Simulation summary

Crystal; Space group; Case; Method; Remark; Result; measured
CoNi2Cu3; Cm, monoclinic; -; r2SCAN; doubtful: it includes the strain energy of another functional's geometry; heat of formation 0.13 eV per atom; -
ZrTaMoSi6; P2, monoclinic; -; PBE; -; heat of formation -0.49 eV per atom; -
Zn2SeS; P3m1, trigonal; -; r2SCAN; -; hole effective mass mh* harmonically averaged over directions 0.389 m_e; -
Na3AsS4; P-421c, tetragonal; -; PBE; -; heat of formation -0.77 eV per atom; -
HfSn2SiO8; Cmmm, orthorhombic; -1.5% biaxial strain in the (001) plane; HSE06@PBE; -; computed bandgap 4.27 eV; -
Ti8Al4CN3; P-3m1; +1.5% biaxial strain in the (10-10) plane; PBE; -; "unit cell dimension c 27.71 Å; mass per unit volume 4.120 g/cc; mean nearest-neighbour (NN) spacing 2.283 Å; min. N–1NN distance 2.081 Å; longest N bond length in the first coordination shell 2.109 Å; ε⊥ (normal to the (10-10) plane) -0.689 %"; -
LaLuN2; P4/mmm, tetragonal; -; MACE-MPA-0 (machine-learned potential); -; volume 16.2 A^3/atom; -
HfPtSSe3; -; nanosheet, +1% biaxial strain in its plane; HSE06@PBE; -; computed minimum direct band gap 1.792 eV; -
Sn4Se3S; Pm-3m, cubic; -; PBEsol; -; volume 25.6 A^3/atom; -
KLaZr2O6; P4/mmm, tetragonal; -; PBE; -; "second-order elastic constant C44 68.08 GPa; Voigt-Reuss-Hill Poisson ratio ν_VRH 0.273; vL (polycrystal) 7.088 km s⁻¹; aggregate shear-wave velocity VS 3.959 km s⁻¹; elastic Debye temperature θD 540.0 K"; -
Sr2ScNbO6; Amm2, orthorhombic; -3% biaxial strain in the (010) plane; PBEsol; -; volume 12.8 A^3/atom; -
Sn4ZnS5; I4/mmm, tetragonal; at 3 GPa; r²SCAN+rVV10; -; "cell length a 3.978 Å; unit cell dimension c 28.25 Å; mass per unit volume 5.203 g/cc; mean nearest-neighbour (NN) spacing 2.509 Å; min. Zn–1NN distance 2.290 Å; longest Zn bond length in the first coordination shell 2.290 Å"; -
Ag4AuNiSn2; P-4m2, tetragonal; -; PET-OMat-S (machine-learned potential); -; "polycrystalline shear modulus in the Voigt-Reuss-Hill approximation 13.56 GPa; modulus of elasticity (Hill average) 38.58 GPa; second-order elastic constant C11 89.83 GPa; second-order elastic constant C12 76.03 GPa; second-order elastic constant C13 79.78 GPa; second-order elastic constant C33 96.67 GPa"; -
MgZn2S3; Imm2, orthorhombic; -; mBJ; -; average electron effective mass 0.30 m_e; -
HfTiV2O8; Cm, monoclinic; -; PBE; -; total magnetic moment per atom 0.17 μ_B/atom; -
CsCl-type MnHg; Pm-3m, cubic; -; PBE; not the ground state; volume 18.5 A^3/atom; volume = 18.21 Å³/atom (diffraction)
Sn2PtS4Se2; -; nanosheet, +1.6% biaxial strain in its plane; r2SCAN; -; ionization energy 6.68 eV; -
WMoSe4; -; nanosheet, -1.2% biaxial strain in its plane; HSE06@PBE; doubtful: the step to a band edge, which was taken from another method's bands, may not hold here; ionization energy 5.29 eV; -
InSbSe3; R3m, rhombohedral; -1.5% biaxial strain in the (0001) plane; HSEsol; -; computed bandgap 0.81 eV; unstrained InSbSe3 (α, orthorhombic): band gap = 1.1 eV
Tl2NiSi2O6; Fdd2, orthorhombic; -; PBE+U; -; "cell length a 7.853 Å; b lattice parameter 23.91 Å; unit cell dimension c 7.532 Å"; -
Li2IBr; P4/mmm, tetragonal; -; revPBE; doubtful; hole effective mass mh* harmonically averaged over directions 0.938 m_e; -
Sc2InGaSe6; R3, rhombohedral; +2% biaxial strain in the (0001) plane, other dimensions held; PBEsol; -; "mean nearest-neighbour (NN) spacing 2.659 Å; min. Se–1NN distance 2.635 Å; longest Se bond length in the first coordination shell 2.846 Å"; -
Sn2GeSi5; Pm, monoclinic; -; r2SCAN; -; "cell length a 7.032 Å; b lattice parameter 4.062 Å; unit cell dimension c 7.066 Å; mass per unit volume 3.933 g/cc; mean nearest-neighbour (NN) spacing 2.433 Å; lattice parameter β (conventional cell) 109.6 °"; -
AgCuCoSn; Pmm2, orthorhombic; -; PBEsol; -; volume 14.6 A^3/atom; -